DFT results

DFT-PBE gives RuNi (space group R3̄m, no. 166) ((0001) in-plane biaxial strain of +1%) a computed E_g of 0.00 eV. LAK predicts that Pt₂HgS₃ (space group P3̄m1, no. 164) (at the lattice parameters of Pt₂HgSe₃) has a near-Fermi-level density of states (DOS, window half-width ≈ 0.4 eV) of 0.207 states/eV per atom. DFT-PBEsol gives Re₃Al (space group Cmcm, no. 63) a cell volume per atom of 14.6 A^3/atom. When BiI (C2/m) is measured, the band gap is 0.14 eV (ARPES on cleaved). hybrid DFT (HSE06) gives beta-BiI ((001) in-plane biaxial strain of +4.5%) a computed minimum direct energy gap of 0.767 eV. DFT-PBE gives a free-standing 2D crystal of NbSe₂ (+1.2% equibiaxial in-plane strain) a work function φ of 5.56 eV. DFT (r2SCAN) predicts that rutile TiO₂ ((001) in-plane biaxial strain of +1.5%) has a lowest optical-branch frequency at the BZ center (negative for an imaginary mode) of -59.36 1/cm. vdW-DF-cx predicts that TiTa₂NbO₈ (space group Cmmm, no. 65) (remark: doubtful: it includes the strain energy of another functional's geometry) has an E_form of -2.86 eV per atom. revPBE gives CrTiCN (space group Cm, no. 8) (+1.2% uniaxial strain parallel to [010]) a net magnetization of 0.00 Bohr magnetons per atom. SCAN gives a free-standing 2D crystal of CdI₂ (+2.25% equibiaxial in-plane strain) an E_vac − E_CBM of 3.87 eV. DFT (r2SCAN) predicts that HfZrTi2Si4 (space group Pmmm) has a computed E_g of 0.00 eV. Measurements on unstrained ZnS (F-43m) find a highest zone-centre phonon of 278 cm⁻¹ (at 16 K, by Raman scattering). DFT-PBEsol predicts that 2H-ZnS (+2.4% uniaxial strain parallel to [112̄0]) (remark: without LO-TO splitting) has a highest Γ-point phonon frequency of 334 1/cm. DFT-PBE predicts that LiH₄GaO₄ (space group P2/m, no. 10) (remark: doubtful: it includes the strain energy of another functional's geometry) has an E_form of -1.32 eV per atom. MACE-MPA-0 (machine-learned potential) predicts that Y₆ZnInC₂ (space group P4/mmm, no. 123) has an E_form of -0.43 eV per atom. As measured, Ga (Cmce) has a = 4.52 Å (A11, 293 K, on the paper's own axes) and a density of 5.91 g/cm³ (complex, 298 K). DFT-PBEsol gives alpha-Ga a lattice parameter a of 4.548 Å, a c of 4.476 Å, a calculated density of 5.962 g cm⁻³, a mean NN distance of 2.492 Å and a shortest interatomic distance involving Ga of 2.492 Å. DFT-PBEsol gives KScNb₂O₆ (space group P4/mmm, no. 123) a near-Fermi-level density of states (DOS, window half-width ≈ 0.2 eV) of 0.475 states/eV per atom, a VRH shear modulus G of 45.06 GPa, a Young's modulus (Voigt–Reuss–Hill average) of 125.5 GPa, a c11 of 364.4 GPa, a c12 of 110.1 GPa and a c13 of 92.65 GPa. DFT-PBE gives ordered Zr₀.₅Ti₀.₅Si₂ (space group F222, no. 22) ((010) in-plane biaxial strain of +0.8%) a near-Fermi-level density of states (DOS, window half-width ≈ 0.2 eV) of 0.360 states/eV per atom, a ΔE vs. the undeformed cell of 2.445 meV atom⁻¹ and a half-trace of the in-plane stress tensor (compression negative) of 3.091 GPa.